Calculated properties

Calculations on Pb3SnF4Br4 (Cm, #8) (+1.6% strain along [010], no Poisson relaxation) with r2SCAN+rVV10 yield a calculated band gap of 2.80 eV.
Calculations on ZnPd3 (Pm-3m, #221) with hybrid DFT (HSE06) yield a calculated band gap of 0.00 eV.
With DFT-LDA, we obtain for ZnMgS2 (I-42d, #122) (under 2 GPa) a calculated band gap of 2.65 eV.
Calculations on Ti2Si2TeSe (P4mm, #99) with DFT-LDA yield a calculated band gap of 0.00 eV.
With optB86b-vdW, we obtain for CdCN2 (R-3m) (-0.75% uniaxial strain along [11-20]) a calculated band gap of 2.23 eV.
With B1WC, we obtain for AlB3N4 (P-4m2) (+3.6% biaxial strain in the (001) plane, other dimensions held) a calculated band gap of 4.45 eV.
Calculations on chalcopyrite InAgTe2 (+2.25% strain along [110], no Poisson relaxation) with hybrid DFT (HSE06) yield a calculated band gap of 0.93 eV. In experiments on unstrained InAgTe2 (I-42d), the band gap is 0.96 eV.
With r2SCAN0, we obtain for Bi3SbS4Te2 (Cm) a calculated band gap of 1.57 eV.
With hybrid DFT (HSE06), we obtain for Zn2Cd2BeTe5 (Imm2, #44) a calculated band gap of 2.08 eV.
With DFT (r2SCAN), we obtain for Ga3AlMg2O8 (R-3m, #166) a calculated band gap of 4.34 eV.
Calculations on AlAu2 (P63/mmc, #194) with hybrid DFT (HSE06) (remark: doubtful: it relaxed to a cell whose proportions differ from the given one's by over 8%) yield a calculated band gap of 0.00 eV. Measurements on AlAu2 (phase not stated) find a band gap of 0 eV (metallic, no gap).
With hybrid DFT (HSE06), we obtain for Zn2FeY3 (P4/mmm, #123) (remark: doubtful: the cell isn't fully relaxed) a calculated band gap of 0.00 eV.